Within optB88-vdW, AlNbTe4 (I222) is found to have a volume of 37 Å³ per atom.

Within rigid-ion Morse (force field), Ba3ZrTi2O9 (Pmm2) (remark: doubtful) is found to have a volume of 14 Å³ per atom.

Within DFT (PBE), ZrMoSi4 (P2) (-1.6% uniaxial strain along [001]) is found to have a volume of 15 Å³ per atom.

Within PBE+U, BaCr2Fe2O7 (R32) is found to have a volume of 20 Å³ per atom.

Within DFT (PBEsol), ReFeNi2 (Pmmm) (remark: not the ground state) is found to have a volume of 12 Å³ per atom.

When CeO2 (Fm-3m) at ambient pressure is measured, the volume is 13.19 Å³/atom (295 K, diffraction). Within DFT (PBE), fluorite ceric oxide (Fm-3m) (under 16 GPa) is found to have a volume of 13 Å³ per atom.

zinc-blende Si0.5Sn0.5 was studied in r2SCAN meta-GGA, where its volume equals 27 Å³ per atom.

Within DFT-LDA, NaLaZr2O6 (P4/mmm) (under 6 GPa) is found to have a volume of 13 Å³ per atom.

In experiments on PtGa2 (Fm-3m), the volume is 17.21 Å³/atom (diffraction). Within RPBE, fluorite-type PtGa2 is found to have a volume of 19 Å³ per atom.

FePtNi2 (P4mm) was studied in DFT (PBE), where its volume equals 12 Å³ per atom.

In experiments on TiSe (P63/mmc), the volume is 17.06 Å³/atom (diffraction). TiSe (P63/mmc) was studied in PET-OMAD-S (machine-learned potential), where its volume equals 16 Å³ per atom.

HfTa3C4 (C2/m) ((100) biaxial strain, ε = +1%) was studied in DFT (PBEsol), where its volume equals 11 Å³ per atom.